DFT results

MgCd4Te5 (space group R3m)
functional: vdW-DF3-opt1
calculated band gap E$_g$: 0.74 eV

YAu$_5$ (space group P4/mmm)
functional: r2SCAN-L
ΔH$_f$: -0.41 eV/atom

Ti3Ir2Pt (space group P4/mmm), -2.4% biaxial strain in the (001) plane
functional: HSE06
calculated band gap E$_g$: 0.00 eV

cinnabar (mercury(II) sulfide) (space group P3$_2$21), (10$\bar{1}$0) biaxial strain, ε = -4.5%
functional: MACE-MPA-0+D3(BJ) (machine-learned potential)
mean atomic volume: 22.7 Å³ per atom
experiment: unstrained HgS (P3221): volume = 23.55 Å³/atom (diffraction)

CaYIr2 (space group P4/mmm)
functional: LDA
remark: doubtful
mean magnitude of the group velocity on the Fermi surface: 6.470 10⁵ m/s

Bi5SbWO12 (space group P1), +1.5% biaxial strain in the (010) plane
functional: r2SCAN
calculated E$_g$^dir: 2.758 eV

NiSnTe2 (space group R-3m)
functional: r2SCAN
calculated band gap E$_g$: 0.00 eV

beta-nickel sulphide
functional: PBEsol
calculated band gap E$_g$: 0.00 eV
experiment: NiS (hexagonal NiAs-type, low-temperature phase, P63/mmc): band gap = 0.15 eV (single crystal, optical reflectivity)

ScAgSe$_2$ (space group P$\bar{4}$2$_1$m)
functional: r2SCAN
cell parameter a: 6.584 angstrom
c-axis length: 4.053 angstrom
calculated density: 5.874 g cm⁻³
average nearest-neighbor distance: 2.664 angstrom
experiment: ScAgSe2 (orthorhombic, AgErSe2 type, P212121): density = 5.33 g/cm³ (X-ray density)

Ba$_4$Cd$_4$SiGe$_3$ (space group I4mm)
functional: PBEsol
remark: without LO-TO splitting
ω$_{max}$(Γ): 210 1/cm

HgSnSe$_2$ (space group P4/mmm)
functional: HSE06
softest optical mode frequency at q = 0 (negative if unstable): -35.24 1/cm

indium monoantimonide (InSb) (space group R$\bar{3}$m)
functional: r2SCAN
DOS within ~0.2 eV of E$_F$: 0.608 states/eV per atom
mean magnitude of the group velocity on the Fermi surface: 9.759 10⁵ m/s